Computed values

DFT-r2SCAN gives the (101) facet of monoclinic Ca5MnO6 in No. 12 a surface formation energy of 0.8 J/m².
DFT-r2SCAN predicts that hexagonal Zr2B in No. 187 has a modulus of elasticity in shear of 68 GPa and an elastic modulus of 173 GPa.
DFT-r2SCAN gives monoclinic Gd3InTa12O36 in No. 8 (remark: the magnetic order is undecided) a largest atomic magnetic moment of 6.88 μB, a magnetization of 0.13 T and an energy of the lowest non-ferromagnetic order relative to the ferromagnetic state of 0.0 meV per magnetic atom.
DFT-r2SCAN gives Zr8Ga4CN3 in P-3m1 a computed electronic band gap of 0.0 eV.
DFT-r2SCAN predicts that Ruddlesden–Popper NaNdTiO4 in No. 129 has a formation energy per atom of -3.2 eV per atom.
DFT-r2SCAN gives the (010) facet of monoclinic ZnRuO4 in No. 13 an E_vac − E_F of 6.5 eV.
r²SCAN+rVV10 gives trigonal MgAs2O6 in No. 162 a modulus of elasticity in shear of 95 GPa and an elastic modulus of 236 GPa.
r²SCAN+rVV10 gives the (310) facet of cubic K3SbTe3 in No. 198 a surface formation energy of 0.3 J/m².
r²SCANh predicts that monoclinic Cu8Ga7AsO16 in No. 12 has a computed electronic band gap of 2.5 eV.
DFT-r2SCAN predicts that 3R-silver gallium oxide has a volume of 12 Å³/atom. In the lab, AgGaO2 (Pna21) shows a volume of 13.59 Å³/atom (293 K, diffraction).
r²SCAN+rVV10 gives orthorhombic Y3ThSb4 in No. 65 a K_0 of 71 GPa.
DFT-r2SCAN gives the (001) surface of MoSi2-type Hf2Cu in I4/mmm an E_vac − E_F of 4.4 eV.